DFT results

BaPbAsI [Pmm2] / HSE06@PBE / computed band gap E$_{g}$ 0.55 eV
GdAu2Sb2 [P21/m] / PBE+U / formation enthalpy -0.47 eV atom⁻¹
SrCaSi [Pnma], +2% biaxial strain in the (001) plane, other dimensions held / TPSS / computed band gap E$_{g}$ 0.51 eV
VZrCN [P3m1] / DFT (PBEsol) / volume 10.6 Å^3/atom
MnCo2Ga [Fm-3m], on the lattice of MnCo2Sb / DFT (PBEsol) / mean nearest-neighbor separation 2.568 Å / avg. NN distance at the Ga site (8 neighbors) 2.568 Å
bcc nickel / revPBE (remark: doubtful: it includes the strain energy of another functional's geometry) / energy relative to fcc 99.71 meV atom⁻¹
Heusler-type trimanganese silicide / DFT (PBEsol) (remark: doubtful) / softest optical mode frequency at q = 0 (negative if unstable) 226.9 cm^-1
ReWMo$_{2}$O$_{12}$ [I4mm], uniaxial strain ∥ [001]: +2.4% / MACE-MPA-0 (machine-learned potential) / ΔE vs. the undeformed cell 2.735 meV atom⁻¹ / applied uniaxial stress (σ > 0 for tension) 2.319 GPa
Ba$_{2}$Zr$_{2}$Ti$_{3}$O$_{12}$ [R$\bar{3}$] / DFT (PBEsol) / CBM effective mass 2.37 m_e
TiGe$_{3}$O$_{8}$ [Immm] / DFT (PBEsol) / calculated density 5.622 g/cm^3 / mean nearest-neighbor separation 1.894 Å / length of lattice vector a 5.821 Å / lattice parameter b 6.305 Å / unit cell dimension c 6.338 Å / avg. NN distance at the Ti site (6 neighbors) 1.941 Å
manganese disulphide [R$\bar{3}$m] / LDA (VWN) / DOS near E$_{F}$ (about ±0.2 eV) 0.543 states/eV per atom / average Fermi velocity 2.421 10⁵ m/s / spin polarization near the Fermi level -9.57 % / maximum site-projected spin moment 2.606 Bohr magnetons [experimental value: MnS2 (Pa-3): ordered moment 5 μB (for Mn, 4.2 K)]
TiNbSi4 [Pmma], -1.5% biaxial strain in the (001) plane / LAK / DOS near E$_{F}$ (about ±0.4 eV) 0.315 states/eV per atom
strontium monoselenide [Fm$\bar{3}$m], in the unit cell of SrTe / DFT (PBEsol) / bulk modulus K 18 GPa [experimental value: unstrained SrSe (6-coordinated): bulk modulus 45.2 GPa]
La$_{2}$TiCoO$_{6}$ [Fm$\bar{3}$m], at 16 GPa / r2SCAN meta-GGA / magnetic moment 0.10 Bohr magnetons per atom
HfZrS2Se2, sheet / PET-OMat-S+D3(BJ) (machine-learned potential) (remark: without LO-TO splitting) / highest phonon wavenumber at q = 0 (without LO–TO splitting) 306 cm^-1
PtGe2 [Cmce] / DFT-LDA / volume 17.2 Å^3/atom [experimental value: PtGe2 (Pnnm): volume 17.39 Å³/atom (diffraction)]
WAl4 [Cm], +1% uniaxial strain along [001] / r2SCAN meta-GGA (remark: doubtful) / DOS near E$_{F}$ (about ±0.4 eV) 0.259 states/eV per atom
BaPbZr2O6 [Cmmm] / MACE-MPA-0 (machine-learned potential) / θ$_{D}$ from elastic constants 452.8 K
CaNi$_{5}$ [P6/mmm] / DFT (PBE) / formation enthalpy -0.11 eV atom⁻¹
W3ReS8 [Pmm2] / r2SCAN+D3(BJ) / volume 17.9 Å^3/atom
β1-PdZn, uniaxial strain ∥ [100]: +2% / PW91 / DOS near E$_{F}$ (about ±0.2 eV) 0.218 states/eV per atom / average Fermi velocity 10.91 10⁵ m/s / ΔE vs. the undeformed cell 1.723 meV atom⁻¹ / applied uniaxial stress (σ > 0 for tension) 2.274 GPa
TaSi$_{3}$C$_{4}$ [P3m1] / GFN1-xTB (tight binding) / bulk modulus K 179 GPa
cubic cesium lead trifluoride, ε$_{biax}$ = +1% in the (001) plane / DFT-LDA (remark: without LO-TO splitting) / highest phonon wavenumber at q = 0 (without LO–TO splitting) 253 cm^-1
HfSiC2 [P63mc] / r2SCAN meta-GGA / softest optical mode frequency at q = 0 (negative if unstable) 50.98 cm^-1 / mean electronic dielectric constant ε$_{∞}$ 10.85 / static refractive index n(0) averaged over directions 3.293